Band gap, by material and method

CsErZnTe3 (Cmcm)
- calculated, r2SCAN+U, with Er³⁺ and U = 5 eV, on the r2SCAN+rVV10 structure: 1.64 eV
- experiment: 2.12 eV (orthorhombic, approximate)

SrPbO3 (Pnma)
- calculated, PBE: 0.79 eV
- calculated, r2SCAN+rVV10: 1.45 eV
- calculated, HSE06: 2.43 eV
- experiment: 1.76 eV (optical)

α-Co (P63/mmc)
- calculated, rSCAN: 0.00 eV
- calculated, PBE: 0.00 eV
- calculated, HSE06: 0.00 eV
- calculated, LDA: 0.00 eV
- calculated, AM05: 0.00 eV
- experiment: 0 eV (a metal, no gap)

Tl2SnS3 (C2/m)
- calculated, LDA: 0.24 eV
- calculated, r2SCAN: 1.20 eV
- calculated, PBEsol: 0.54 eV
- calculated, PBE0: 2.36 eV
- calculated, HSE06: 1.40 eV
- experiment: 1.44 eV (monoclinic)